Computed values

Calculations on ZnWO4 (space group P2/c) (-1.5% uniaxial strain along [100]) with PBEsol yield a volume of 11 Å3/atom. Measurements on unstrained ZnWO4 (P2/c) find a volume of 11.07 Å³/atom (293 K, diffraction).
With MACE-MPA-0 (machine-learned potential), we obtain for CePbGa2O6 (space group R32, No. 155) (uniaxially strained by -2.25% along [0001]) a volume of 12 Å3/atom.
Calculations on Cd2HgSeTe2 (space group I-4m2, No. 119) with PBEsol yield a volume of 32 Å3/atom.
Calculations on Sr2TiSnO6 (space group P4/mcc, No. 124) with optB88-vdW yield a volume of 13 Å3/atom.
With PBEsol, we obtain for Pt2AgZn (space group P4/mmm, No. 123) a volume of 15 Å3/atom.
Calculations on ScIn2GaO6 (space group R3, No. 146) (+2% equibiaxial strain in (0001)) with MACE-MPA-0 (machine-learned potential) yield a volume of 12 Å3/atom.
Calculations on ordered ZnS0.4Se0.4Te0.2 (space group Imm2, No. 44) with LDA yield a volume of 22 Å3/atom.
Calculations on Zr4Cr2C3N3 (space group P4mm, No. 99) (without spin polarization) with PBE yield a volume of 11 Å3/atom.
With PET-OMat-S (machine-learned potential), we obtain for Ba3N (space group P6_3/mcm, No. 193) (uniaxially strained by -1% along [0001]) a volume of 45 Å3/atom.
With PBE+U, we obtain for EuB2C2 (space group P4_2/mmc, No. 131) a volume of 12 Å3/atom.
Calculations on Cu5AuSn2 (space group Amm2, No. 38) (+0.5% equibiaxial strain in (010)) with PBEsol yield a volume of 15 Å3/atom.
Calculations on TiSiC2 (space group R3m, No. 160) (-1% equibiaxial strain in (0001)) with r2SCAN yield a volume of 12 Å3/atom.
Calculations on TiBiRu2O6 (space group R3) (+1% biaxial strain in the (11-20) plane) with MACE-MPA-0 (machine-learned potential) yield a volume of 12 Å3/atom.
With PET-OMat-S (machine-learned potential), we obtain for ferroelectric lithium tantalate (space group R3c, No. 161) (+3.6% equibiaxial strain in (0001)) a volume of 11 Å3/atom. Experiment gives unstrained LiTaO3 (R3c) a volume of 10.56 Å³/atom (diffraction).
Calculations on LiCd2Al2 (space group P4/nmm, No. 129) with PBEsol yield a volume of 21 Å3/atom.
With PBE, we obtain for Sn2Si2Ge3C (space group Cm, No. 8) (+1.5% equibiaxial strain in (100)) a volume of 23 Å3/atom.
With r2SCAN+D3(BJ), we obtain for ordered AlP0.5As0.5 (space group R3m, No. 160) (+1% equibiaxial strain in (0001)) a volume of 22 Å3/atom.
Calculations on ordered Mg0.5Zn0.5O (space group P-6m2, No. 187) (-0.5% equibiaxial strain in (10-10)) with rigid-ion Morse (force field) yield a volume of 11 Å3/atom.
Calculations on HfZr4C2N3 (space group Cm, No. 8) (-0.8% equibiaxial strain in (001)) with PBE yield a volume of 12 Å3/atom.
Calculations on PbSnSTe (space group R3m) (at 2 GPa) with LDA yield a volume of 26 Å3/atom.
Calculations on BaSrTi2O6 (space group Fm-3m) (+2% biaxial strain in the (111) plane) with PBE yield a volume of 13 Å3/atom.
With PET-OMAD-S (machine-learned potential), we obtain for Sc2GeSiO7 (space group Cm, No. 8) (+1.6% equibiaxial strain in (010)) a volume of 12 Å3/atom.
With PBEsol, we obtain for Pb2FeCoO6 (space group Fm-3m, No. 225) a volume of 11 Å3/atom.
With r2SCAN, we obtain for ThRh2Si2 (space group I4/mmm, No. 139) a volume of 17 Å3/atom.
Calculations on rock-salt cesium chloride (space group Fm-3m, No. 225) (+2% equibiaxial strain in (001)) with PBEsol+SOC yield a volume of 42 Å3/atom. When unstrained CsCl (Fm-3m) is measured, the volume is 43.24 Å³/atom (diffraction).
With MACE-MPA-0+D3(BJ) (machine-learned potential), we obtain for cesium hexafluorosilicate (Cs2SiF6) (space group Fm-3m, No. 225) a volume of 20 Å3/atom. Measurements on it find a volume of 19.52 Å³/atom (diffraction).
Calculations on simple cubic tin with PBE yield a volume of 30 Å3/atom. As measured, Sn (I41/amd) has a volume of 27.06 Å³/atom (298 K, diffraction).
Calculations on GeBiGaS4 (space group I-4m2, No. 119) (pressure: 1 GPa) with PET-OMat-S (machine-learned potential) yield a volume of 22 Å3/atom.
With LDA, we obtain for MoCrC2Se2 (space group P2/m) a volume of 14 Å3/atom.
Calculations on In3P2Sb (space group Imm2, No. 44) with PBEsol yield a volume of 28 Å3/atom.
With r2SCAN+SOC, we obtain for Ta3SiGe4 (space group P-43m) a volume of 24 Å3/atom.
Calculations on Cs2NaAgF6 (space group Fm-3m, No. 225) with WC yield a volume of 17 Å3/atom.